Calculated properties

DFT (PBE) run on M-ytterbium tantalate finished: net magnetic moment μ = 0.17 Bohr magnetons per atom; vs experiment: YbTaO4 (M' monoclinic, P2/c): saturation moment per atom 0.249 μB (powder, isothermal magnetization up to 14 T)
DFT (PBE) run on TbPd4In3 [Im-3m, cubic] finished: formation enthalpy = -0.60 eV/atom
r2SCAN meta-GGA run on Rb2Ca9Se9 [I4/mmm, tetragonal] finished: mass density = 3.32 g cm⁻³, E_hull (compound itself excluded from the hull) = 47 meV per atom, cohesive energy = 4.19 eV/atom, N(E_F) = 0.15 per eV per atom
r2SCAN meta-GGA run on tellurium dioxide [P21/c, monoclinic] finished: mass density = 5.50 g cm⁻³, E_hull (compound itself excluded from the hull) = -60 meV per atom, cohesive energy = 3.70 eV/atom; vs experiment: TeO2 (P41212): density 5.9 g/cm³, cohesive energy 3.57 eV per atom (heats of formation)
DFT (PBE) run on TaOsB [P-62m, hexagonal] finished: bulk modulus K = 312 GPa
r2SCAN meta-GGA run on CeScAs [I4/mmm, tetragonal] finished: maximum on-site magnetic moment = 1.38 μ_B, saturation magnetisation μ_0M_s = 0.44 T, magnitude of the spin polarisation P at the Fermi energy = 45 %, ferromagnetic stabilization energy relative to the lowest competing magnetic order = 42 meV per magnetic atom
r2SCAN meta-GGA run on EuInN [P4/nmm, tetragonal] finished: modulus of rigidity (G) = 45 GPa, Young's modulus (Y) = 113 GPa
r2SCAN meta-GGA run on Ce3ThO8 [Cmmm, orthorhombic] finished: formation enthalpy = -3.83 eV/atom
r2SCAN0 run on Cs2SrF4 [I4/mmm, tetragonal] finished: computed VBM–CBM gap = 8.88 eV
r2SCAN meta-GGA run on beryllium diboride [P63mc, hexagonal] finished: cell volume per atom = 7.6 A^3/atom
r2SCAN meta-GGA run on MgCdTe2 [I-42d, tetragonal] finished: formation enthalpy = -0.81 eV/atom
DFT (PBE) run on LiBeN [P213] finished: modulus of rigidity (G) = 84 GPa, Young's modulus (Y) = 203 GPa
r2SCAN meta-GGA run on lithium metavanadate [C2/c, monoclinic], no spin finished: formation enthalpy = -2.47 eV/atom
r2SCAN+U run on LiCrGeO4 [P4122, tetragonal] finished: maximum on-site magnetic moment = 2.43 μ_B, saturation magnetisation μ_0M_s = 0.00 T, ferromagnetic stabilization energy relative to the lowest competing magnetic order = -16 meV per magnetic atom
r2SCAN+rVV10 run on gold(III) fluoride [I4/mcm, tetragonal] finished: net magnetic moment μ = 0.00 Bohr magnetons per atom
HSE06 hybrid DFT run on NaSe [P-6m2] finished: computed VBM–CBM gap = 0.69 eV
r2SCAN+rVV10 run on Tl4(CO3)Cl2 [Pmm2] finished: bulk modulus K = 28 GPa
r2SCAN+rVV10 run on CsCd2Zn2Sb3 [P63/mmc, hexagonal] finished: formation enthalpy = -0.22 eV/atom
HSE06 hybrid DFT run on RbMg2Zn2As3 [R-3m, rhombohedral] finished: computed VBM–CBM gap = 1.36 eV
r2SCAN meta-GGA run on CaCeRhAs2 [P63mc] finished: modulus of rigidity (G) = 30 GPa, Young's modulus (Y) = 80 GPa
r2SCAN+rVV10 run on TaI3Br [Cm, monoclinic] finished: net magnetic moment μ = 0.00 Bohr magnetons per atom
DFT (PBE) run on ScReC2 [P63/mmc] finished: formation enthalpy = -0.35 eV/atom
r2SCAN+rVV10 run on BeGaReO6 [P21212, orthorhombic] finished: modulus of rigidity (G) = 27 GPa, Young's modulus (Y) = 66 GPa
r2SCAN meta-GGA run on MgAl2GeO6 [P-1, triclinic] finished: modulus of rigidity (G) = 132 GPa, Young's modulus (Y) = 331 GPa